First-principles data

1. cubic ZrNF (space group F-43m, #216): DFT (PBEsol) lattice constant a 5.153 Å, density 6.029 g/cm³, mean distance to the nearest neighbour 2.231 Å, shortest distance from F to its first shell of neighbours 2.231 Å, longest distance from F to its first shell of neighbours 2.231 Å
2. orthorhombic ZrSiO4 (space group P2_12_12, #18): SevenNet-l3i5 (machine-learned potential) volume 10.4 Å³/atom [experiment: ZrSiO4 (I41/amd): volume = 10.93 Å³/atom (diffraction)]
3. cubic SrCaScGeO6 (space group F-43m, #216): MACE-MPA-0 (machine-learned potential) formation energy -2.69 eV/atom
4. rhombohedral MnNiTi2O6 (space group R3, #146): r2SCAN meta-GGA magnetic moment 0.00 μB/atom